DFT-PBEsol predicts that Sb-site Bi (Bi_{Sb}) in Ba2SrPt3Sb3 (R32) (sublattice concentration 1/12) has an energy of substitution of 0.6 eV.
PBE0@PBE gives LaYO3 (P3m1) a calculated minimum vertical band gap of 6.985 eV.
rev-vdW-DF2 predicts that a 2D sheet of ZnSiTe3 (R3m) (N = 2 layers) (remark: doubtful) has a workfunction of 5.0 eV.
HSE03 gives the (110) surface of beta-HgS (F-43m) (12.5 Å film) a calculated minimum vertical band gap of 1.048 eV. As measured, HgS (F-43m) has an optical gap of 0.54 eV (film, absorption edge from transmission and reflection).
DFT-PBEsol predicts that the (001) face of perovskite LaScO3 (slab thickness = 11.3 Å) has a mean nearest-neighbour distance of 2.113 Å, a vertical distance between the film's topmost and bottommost nuclei of 10.11 Å and a minimum interatomic distance of 1.965 Å.
DFT-PBEsol gives AlNbO4 (Pnc2) a formation energy from the elements of -2.9 eV atom⁻¹.
GFN1-xTB (tight binding) predicts that a neutral Se vacancy in TiSe (P63/mmc) (36-atom cell) has a near-Fermi-level density of states (DOS, window half-width ≈ 0.4 eV) of 3.348 states/eV per atom.
PBE+D3(BJ) predicts that theta-Al2O3 has a calculated VBM–CBM gap of 4.3 eV. As measured, Al2O3 (C2/m) has a band gap of 7.4 eV (θ).